Computed values

Calculations on TiNi2In (Fm-3m) with RPA@r2SCAN yield an E_form of -0.36 eV/atom. In the lab, it shows a formation enthalpy of -114 kJ/mol (298 K, direct reaction calorimetry).

Calculations on Ta2Mo2C3 (R3m) with DFT-PBEsol yield an E_form of -0.35 eV/atom.